Simulation summary

| Formula | Space group | Theory | Average volume per atom [Å^3/atom] | measured |
|---|---|---|---|---|
| tetragonal La2Lu3Pd2Ag2 | No. 139 | DFT-PBEsol | 23.0 | - |
| cubic LuTcMnAl | No. 216 | DFT-PBE | 16.6 | - |
| ScNb2B4C | R-3m | DFT-PBEsol | 9.8 | - |
| TiNb2MoHg | I4mm | r²SCAN+rVV10 | 17.5 | - |
| rhombohedral Y2MgCBr4 | No. 166 | r²SCAN+rVV10 | 24.6 | - |
| monoclinic NaDyTi2O6 | No. 11 | DFT-r2SCAN | 10.9 | - |
| LiGa2 | P4/mmm | DFT-r2SCAN | 16.4 | - |
| hexagonal CaAuSi | No. 194 | DFT-r2SCAN | 21.9 | - |
| scheelite-type NaLaW2O8 | No. 82 | DFT-r2SCAN | 13.9 | - |
| hexagonal YPdSn | No. 186 | DFT-r2SCAN | 22.4 | - |
| cubic Cs2CuScI6 | No. 225 | r²SCAN+rVV10 | 37.9 | - |
| tetragonal YHfNbH3 | No. 129 | DFT-r2SCAN | 12.8 | - |
| orthorhombic K2MgTe2 | No. 72 | r²SCAN+rVV10 | 36.9 | - |
| orthorhombic BaGaSbO | No. 26 | DFT-r2SCAN | 26.1 | - |
| cubic FeIr4Zn3 | No. 229 | DFT-r2SCAN | 13.5 | - |
| Cs2BiInBr6 | R-3 | r²SCAN+rVV10 | 39.4 | - |
| tetragonal CsInTe2 | No. 119 | DFT-r2SCAN | 40.7 | CsInTe2 (C2/c): volume 42.56 Å³/atom (293 K, diffraction) |
| orthorhombic Ca3P2 | No. 62 | r²SCAN+rVV10 | 24.9 | - |
| monoclinic Na2BiInS4 | No. 13 | DFT-r2SCAN | 22.2 | - |
| cubic KBH4 | No. 216 | r²SCAN+rVV10 | 13.5 | KBH4 (P42/nmc): volume 12.01 Å³/atom (diffraction) |
| tetragonal Lu5YCu4 | No. 83 | DFT-r2SCAN | 21.8 | - |
| rhombohedral Zr2TaCN2 | No. 160 | DFT-r2SCAN | 11.9 | - |
| trigonal LuTaC | No. 156 | r²SCAN+rVV10 | 16.1 | - |
| orthorhombic CaPtSi | No. 62 | DFT-r2SCAN | 18.6 | - |
| TiS | P-6m2 | DFT-r2SCAN | 14.8 | TiS (R-3m): volume 14.86 Å³/atom (diffraction) |
| rhombohedral SrReN3 | No. 161 | DFT-r2SCAN | 12.9 | - |
| cubic BaPtSe | No. 198 | DFT-HSE06 | 26.4 | - |
| monoclinic Ba4Ti3Si3O16 | No. 8 | DFT-r2SCAN | 15.1 | - |
| rhombohedral Rb2SiAs2F12 | No. 148 | DFT-r2SCAN | 18.0 | - |
| monoclinic AlHS2 | No. 9 | DFT-r2SCAN | 19.4 | - |
| rocksalt ZrAs | - | r²SCAN+rVV10 | 20.2 | ZrAs (P63/mmc): volume 20.16 Å³/atom (diffraction) |
| tetragonal HfBeAs | No. 129 | DFT-r2SCAN | 15.3 | - |